NH4ScF4 (Pnma): theory against experiment

Volume
- calculated, r2SCAN+rVV10: 10.36 Å³/atom
- lab: 10.73 Å³/atom (93 K, diffraction)